DFT results

KCuVN2 (potassium copper vanadium nitride) (space group P-4m2, tetragonal) by r2SCAN → net magnetic moment 0.20 μB/atom
Sn3Ge3N8 (space group Pm), -2.25% biaxial strain in the (001) plane by PBEsol → calculated smallest direct gap 0.677 eV
HfTaNbC3 (hafnium tantalum niobium carbide) (space group P3m1, trigonal) by vdW-DF → density of states within about 0.2 eV of the Fermi level 0.277 states/eV per atom
α-SnO (space group P4/nmm) by r²SCAN+rVV10 (remark: without LO-TO splitting) → highest zone-center phonon frequency 481 cm-1
Hf2MoMnAl2 intermetallic (space group Amm2, orthorhombic), +2% (010) biaxial strain by PET-OMat-S (machine-learned potential) → energy relative to the unstrained cell 9.843 meV/atom, mean in-plane stress, positive in tension 4.631 GPa
PbGeC2 (space group P-4m2, tetragonal), [110] axis strained uniaxially by -2% by PET-OMat-S (machine-learned potential) → volume 15.1 Å³/atom
akimotoite (MgSiO3) by PBE → elastic constant C33 334.3 GPa, elastic constant C44 91.50 GPa, Poisson's ratio (Hill average) 0.242, longitudinal speed of sound in a polycrystal 9.674 km/s, transverse speed of sound in a polycrystal 5.640 km/s, elastic Debye temperature 893.4 K; vs experiment: C33 382 GPa (ilmenite structure, 298 K), C44 106 GPa (ilmenite, single crystal), Poisson's ratio 0.24 (akimotoite), longitudinal speed of sound 10.11 km/s (ilmenite, 298 K, VRH aggregate from single-crystal moduli), transverse speed of sound 5.84 km/s (Brillouin scattering), Debye temperature 943 K (ilmenite, 298 K, from elastic constants, from room-temperature elastic moduli)
TaSi2C3 (space group P3m1, trigonal) by rVV10 → formation energy 0.49 eV/atom
SiO2 (space group Cc, monoclinic), uniaxial ε_[100] = -4.5%, ε_⊥ = 0 by Tersoff (force field) → energy relative to the unstrained cell 12.46 meV/atom, uniaxial stress, positive in tension -5.606 GPa
In2GaAlSb4 (indium gallium aluminum antimonide) (space group P3m1, trigonal) by PBE (remark: without LO-TO splitting) → highest zone-center phonon frequency 298 cm-1
Au3Se2 (space group P4mm) by PBEsol → density of states within about 0.2 eV of the Fermi level 0.505 states/eV per atom
Sr2ScNbO6 (strontium scandium niobium oxide) (space group I4/m, tetragonal), [100] axis strained uniaxially by +1.5% by LAK (remark: doubtful: the result may have an error that comes from the set-up or the analysis) → mean electron effective mass 0.84 m_e
MoNb2N3 (molybdenum niobium nitride) (space group P-3m1, trigonal) by LDA → density of states within about 0.2 eV of the Fermi level 0.557 states/eV per atom
Cd8S4Te3Se (space group P3m1, trigonal) by PBE → lattice constant a 8.799 Å, lattice constant c 7.202 Å, density 5.122 g/cm³, mean distance to the nearest neighbour 2.632 Å
WO3 (space group Cmcm), +2.4% uniaxial strain along [001] by r2SCAN → longest distance from W to its first shell of neighbours 2.068 Å, mean transverse strain -0.673 %
PdNi3In2 (space group P-6m2), -0.5% biaxial strain in the (0001) plane by PBE → density of states within about 0.2 eV of the Fermi level 0.839 states/eV per atom